Computed values

Formula	Space group	Case	experiment	Functional	Calculated lowest direct bandgap [eV]
ordered Cd0.5Zn0.5Se (11-20) surface	P3m1, no. 156	d_slab = 6.2 Å	bulk Cd0.5Zn0.5Se (alloy, F-43m): band gap 2.1 eV (experimental value quoted from Adachi's 2009 compilation)	HSE06@PBE	2.839
SnGeSiN4 (0 1 0) surface	P2_1/m, no. 11	d_slab = 6.2 Å	-	HSE06@PBE	1.806
CdV2O6 (cadmium metavanadate)	C2/m, no. 12	-	-	DFT-HSE06	4.111
HfSiO4 (hafnium silicate)	P-42_1m, no. 113	(1 0 0)-oriented surface, d_slab = 6.7 Å	-	revTPSS	3.727